First-principles data

HSE06 hybrid DFT predicts that NiLaO2 (P4/mmm) has a computed VBM–CBM gap of 0.00 eV.

DFT (PBEsol) gives Y2Ni2Si (Immm) a compression modulus of 110 GPa.

HSE06 hybrid DFT predicts that Pd2AuMg (P4/mmm) has a lowest optical-branch frequency at the BZ center (negative for an imaginary mode) of 99.28 cm^-1.

SevenNet-0 (machine-learned potential) gives Heusler AlRu2Nb a V/N of 14.9 Å³ per atom. As measured, AlRu2Nb (Fm-3m) has a volume of 14.43 Å³/atom (diffraction).

PET-OMat-S (machine-learned potential) gives PtTa4 (I4/m) a compression modulus of 208 GPa.

HLE16 gives VCu2LiSe2S2 (P2) an electron band mass of 3.29 mₑ.

HSE06 hybrid DFT gives InLu2La (P4/mmm) a V/N of 30.1 Å³ per atom.

vdW-DF3-opt2 gives In2ZrN2 (R-3m) an orientationally averaged effective hole mass (harmonic average) of 0.167 mₑ.

PET-MAD-S 1.6 (machine-learned potential) predicts that GaAl2In3Sb6 (P31m) has an isotropic shear modulus μ (Hill approximation) of 23.27 GPa, a Hill-averaged Young's modulus of 59.70 GPa, a highest Γ-point phonon frequency of the simulation cell of 302.3 cm^-1, a ΔH_mix relative to InGaSb2 (P3m1) and InAlSb2 (P3m1) of 2.072 meV atom⁻¹, a Poisson's ratio (Hill) of 0.283 and a Vickers hardness (empirical model) of 3.513 GPa.

PET-OMat-S (machine-learned potential) predicts that Ti2PdSi2 (Immm) has an isotropic shear modulus μ (Hill approximation) of 81.39 GPa, a Hill-averaged Young's modulus of 206.9 GPa, a Poisson's ratio (Hill) of 0.271, a polycrystalline longitudinal sound velocity of 6.750 km/s, a transverse sound velocity vt of the polycrystalline aggregate of 3.784 km/s and a Debye temperature from elastic wave velocities of 507.4 K.

DFT (PBEsol) gives AlSbO4 (Cmcm) a V/N of 11.6 Å³ per atom.

r2SCAN meta-GGA predicts that PbBaC4N4S4 (C2) has a static dielectric constant ε0 of 17.8.

vdW-DF2 predicts that MoW5 (P4/mmm) (on the lattice of Nb5Mo) has an electronic DOS in a window of about ±0.2 eV centered on the Fermi energy of 0.583 states/eV per atom.

DFT (PBEsol) gives Cs2SeCl4Br2 (I4/mmm) (+3% biaxial strain in the (001) plane, other dimensions held) (remark: without LO-TO splitting) a top zone-centre optical mode of 259 cm^-1.

HSE06 hybrid DFT predicts that ordered YSc0.5In0.5N2 (Pmmm) has a unit-cell parameter a of 3.362 Å, a b-axis lattice constant of 4.720 Å, a lattice constant c of 6.703 Å, a mass per unit volume of 6.144 g/cm^3 and a mean nearest-neighbor separation of 2.342 Å.

r²SCAN+rVV10 predicts that Hf3Se2 (I4/mmm) (remark: without LO-TO splitting) has a top zone-centre optical mode of 198 cm^-1.

DFT-LDA gives BaLi4Sb2 (R-3m) a computed VBM–CBM gap of 0.47 eV.

DFT (PBEsol) predicts that B4AsN3 (P-43m) has a V/N of 7.7 Å³ per atom.

TASK predicts that Cu3AgNi (R3m) has an electronic DOS in a window of about ±0.2 eV centered on the Fermi energy of 0.440 states/eV per atom, a spin polarization around the Fermi energy of -37.10 % and a maximum local spin moment of 0.562 Bohr magnetons.

rVV10 gives SnTeSe (P1) an average distance d_avg from Te to the 3 nearest atoms of 3.107 Å.

r2SCAN meta-GGA gives BaMnO2 (Cmcm) a V/N of 16.9 Å³ per atom.

SCAN+rVV10 gives orthorhombic LaScO3 (Pnma) (+0.8% biaxial strain in the (001) plane) a computed direct band gap of 4.603 eV. As measured, unstrained LaScO3 (Pnma) has a band gap of 6.0 eV (onset of optical conductivity).

LDA (VWN) predicts that ordered Ge0.5Sn0.5PbC (I-4m2) has a computed VBM–CBM gap of 0.00 eV.

r2SCAN meta-GGA gives CdCaSi2N4 (I-4) a static dielectric constant ε0 of 12.5.

r2SCAN meta-GGA gives MgMn4Nb (F-43m) (remark: without LO-TO splitting) a top zone-centre optical mode of 389 cm^-1.

SevenNet-l3i5+D3(BJ) (machine-learned potential) predicts that ordered Cs0.5K0.5GeF3 (Pm) has a compression modulus of 15 GPa.

PET-OMat-S (machine-learned potential) gives ordered Al0.25In0.75Se (Pm-3m) (remark: without LO-TO splitting) a top zone-centre optical mode of 136 cm^-1.

MS-B86bl gives NbLiSe3 (R3c) a formation energy of -0.72 eV per atom.

TPSS predicts that WTaHf2C4 (I4/mmm) has an electronic DOS in a window of about ±0.2 eV centered on the Fermi energy of 0.279 states/eV per atom.

DFT (PBEsol) predicts that CoMo2 (I4/mcm) has a V/N of 13.6 Å³ per atom.

r2SCAN meta-GGA gives Sn3SiGe3C3 (Cm) an average Si nearest-neighbor distance of 2.373 Å and an average Ge nearest-neighbor distance of 1.988 Å.

PBEsol+D3(BJ) gives delafossite silver indium oxide (R-3m) (+0.8% biaxial strain in the (11-20) plane) a V/N of 14.7 Å³ per atom. Experiment gives unstrained AgInO2 (R-3m) a volume of 14.63 Å³/atom (diffraction).